First-principles data

DFT (LDA) gives ScGa3Se2Te4 (R3m, #160) (remark: doubtful: it includes the strain energy of another functional's geometry) a formation energy per atom of -0.47 eV/atom.
PET-OMAD-S (machine-learned potential) predicts that Li6YLuSb4 (C2/m, #12) has a formation energy per atom of -0.80 eV/atom.
r2SCAN+SOC gives Ba2Al7Ge (P-4m2) a formation energy per atom of -0.29 eV/atom.
r2SCAN+rVV10+SOC predicts that ScW2B4 (Immm, #71) has a formation energy per atom of -0.67 eV/atom.
PET-OMat-S (machine-learned potential) gives MgZrIrIn (F-43m) a formation energy per atom of -0.47 eV/atom.
MACE-MPA-0 (machine-learned potential) gives MgAgPdZn (F-43m, #216) a formation energy per atom of -0.41 eV/atom.
WC gives NiCu2Al (I4/mmm, #139) a formation energy per atom of -0.28 eV/atom.
DFT-PBEsol gives Si2N2O (Cmc21) a formation energy per atom of -1.77 eV/atom. Experimentally, it has a formation enthalpy of -888 kJ/mol (powder, 298.15 K, Knudsen-cell mass spectrometry).
AM05 gives K3YNb2O8 (P-3m1, #164) (remark: doubtful: it includes the strain energy of another functional's geometry) a formation energy per atom of -2.69 eV/atom.
DFT-PBEsol gives TaNi5 (F-43m, #216) a formation energy per atom of -0.26 eV/atom.
PET-OMat-S (machine-learned potential) predicts that CuAl4 (R-3m, #166) has a formation energy per atom of -0.05 eV/atom.
DFT (LDA) predicts that Hg2Cd2Se2TeS (P1, #1) has a formation energy per atom of -0.35 eV/atom.